{"compound": "Ga4NSb3", "space_group": "Pmm2", "method": "DFT (LDA)", "volume [Å³ per atom]": 22.7}
{"compound": "ordered ZrPtGe₀.₅Sn₀.₅", "space_group": "R3m", "method": "MGGAC", "calculated band gap [eV]": 1.02}
{"compound": "calcium metatantalate", "space_group": "P4/mmm", "method": "WC", "remark": "doubtful", "hole mass (harmonic mean over directions) [m_e]": 1.470}
{"compound": "ordered CsCuTe₀.₇₅Se₀.₂₅", "space_group": "Cm", "system": "-3% [100] uniaxial strain", "method": "DFT (r2SCAN)", "volume [Å³ per atom]": 40.6}
{"compound": "GaAlP2", "space_group": "R3m", "system": "at 6 GPa", "method": "DFT (r2SCAN)", "change in volume [%]": -5.739}
{"compound": "ordered PbS₀.₆Se₀.₄", "space_group": "R-3m", "method": "hybrid DFT (HSE06)", "calculated smallest direct gap [eV]": 0.797}
{"compound": "Sr₂PtH₄", "space_group": "I4/mmm", "system": "(001)-plane biaxial strain: -1%", "method": "hybrid DFT (HSE06)", "remark": "without LO-TO splitting", "top optical phonon [cm⁻¹]": 2052}
{"compound": "Ta₂TiMoP₄", "space_group": "P3m1", "method": "DFT (r2SCAN)", "density of states within about 0.2 eV of the Fermi level [states/eV per atom]": 0.316}
{"compound": "scandium dioxide", "space_group": "C2/m", "system": "-1.5% [100] uniaxial strain", "method": "hybrid DFT (HSE06)", "remark": "without LO-TO splitting", "top optical phonon [cm⁻¹]": 1049}
{"compound": "MgNb2Ti", "space_group": "P4/mmm", "method": "LAK", "energy of formation [eV per atom]": 0.11}
{"compound": "zinc-blende BeS", "space_group": "F-43m", "system": "+1% uniaxial strain along [001]", "method": "DFT-PBEsol", "remark": "without LO-TO splitting", "top optical phonon [cm⁻¹]": 575}
{"compound": "CoCuAl", "space_group": "I4mm", "system": "-3.6% [110] uniaxial strain", "method": "BEEF-vdW", "density of states within about 0.2 eV of the Fermi level [states/eV per atom]": 0.546, "mean Fermi velocity [10⁵ m/s]": 3.647, "Drude plasma energy (mean over directions) [eV]": 4.463, "resistivity times mean free path, ρλ (mean over directions) [10⁻¹⁶ Ω m²]": 11.35, "energy relative to the unstrained cell [meV/atom]": 8.684, "uniaxial stress, positive in tension [GPa]": -6.065}
{"compound": "MoGaO₃", "space_group": "P2₁/m", "method": "DFT (LDA)", "remark": "not the ground state", "largest spin moment on one atom [μB]": 0.000}
{"compound": "SrZnO2", "space_group": "Pnma", "system": "at 8 GPa", "method": "hybrid DFT (HSE06)", "calculated smallest direct gap [eV]": 4.067, "observed": "SrZnO2 (Pnma): band gap 3.95 eV (nanostructure, optical absorption edge)"}
{"compound": "wurtzite beryllium selenide", "system": "(11-20)-plane biaxial strain: -1.5%", "method": "PET-OMat-S (machine-learned potential)", "energy relative to the unstrained cell [meV/atom]": 4.366, "mean in-plane stress, positive in tension [GPa]": -2.678}
{"compound": "Ta₂Co₃Cu", "space_group": "R-3m", "system": "shear strain of +4.5% between the [0001] and [1-100] directions", "method": "DFT (r2SCAN)", "remark": "without LO-TO splitting", "top optical phonon [cm⁻¹]": 402}
{"compound": "Na₂GeBr₄", "space_group": "Cmmm", "method": "rev-vdW-DF2", "energy of formation [eV per atom]": -1.39}
{"compound": "LiNbO3-type zinc metagermanate", "space_group": "R3c", "system": "-1% [11-20] uniaxial strain", "method": "PBEsol+U", "calculated band gap [eV]": 2.11}
{"compound": "hafnium(IV) telluride", "space_group": "P6₃mc", "method": "rVV10", "lowest optical phonon at the zone centre (negative if imaginary) [cm⁻¹]": 16.58}
{"compound": "Sc₆O", "space_group": "P-31m", "system": "under 0.5 GPa", "method": "DFT-PBEsol", "volume [Å³ per atom]": 20.0}
{"compound": "ordered Sn₀.₅Ge₀.₂₅Si₀.₂₅", "space_group": "P-6m2", "method": "DFT-PBEsol", "elastic Debye temperature [K]": 284.4}
{"compound": "ordered In₀.₈Ga₀.₂P₀.₂As₀.₈", "space_group": "Imm2", "system": "-1.6% [010] uniaxial strain", "method": "BEEF-vdW", "lowest optical phonon at the zone centre (negative if imaginary) [cm⁻¹]": 42.65}
{"compound": "CoNiCu₄", "space_group": "P4/mmm", "method": "SevenNet-l3i5 (machine-learned potential)", "volume [Å³ per atom]": 11.6}
{"compound": "PtSSe", "space_group": "P3m1", "system": "under 6 GPa", "method": "r2SCAN+D3(BJ)", "volume [Å³ per atom]": 17.5}
{"compound": "Zr4Cu3In", "space_group": "P4/mmm", "method": "SevenNet-0 (machine-learned potential)", "lowest optical phonon at the zone centre (negative if imaginary) [cm⁻¹]": 62.75}
{"compound": "AuBiOSe", "space_group": "Cmme", "method": "DFT-PBEsol", "density of states within about 0.2 eV of the Fermi level [states/eV per atom]": 0.035, "shear modulus (Hill average) [GPa]": 29.55, "Young's modulus (Hill average) [GPa]": 79.63, "Poisson's ratio (Hill average)": 0.347, "longitudinal speed of sound in a polycrystal [km/s]": 3.409, "transverse speed of sound in a polycrystal [km/s]": 1.649}
{"compound": "Ag3Sb11", "space_group": "Cm", "method": "AM05", "energy of formation [eV per atom]": 0.17}
{"compound": "BaRhCl6", "space_group": "R-3m", "method": "MS0", "density of states within about 0.2 eV of the Fermi level [states/eV per atom]": 0.483, "spin polarisation near the Fermi level [%]": -94.76, "largest spin moment on one atom [μB]": 0.493}
{"compound": "ordered MgSe₀.₅Te₀.₅", "space_group": "P3m1", "method": "PET-OMAD-S (machine-learned potential)", "remark": "without LO-TO splitting", "top optical phonon [cm⁻¹]": 286}
{"compound": "LiHg2TlTe2Se2", "space_group": "C2", "method": "GAM", "remark": "without LO-TO splitting", "top optical phonon [cm⁻¹]": 297}
{"compound": "Sn₃ZrSe₈", "space_group": "P-3m1", "method": "rVV10", "volume [Å³ per atom]": 27.0}
{"compound": "Zr₂SiAsTe₂", "space_group": "P-4m2", "method": "HSE06+D3(BJ)", "lowest optical phonon at the zone centre (negative if imaginary) [cm⁻¹]": 80.76}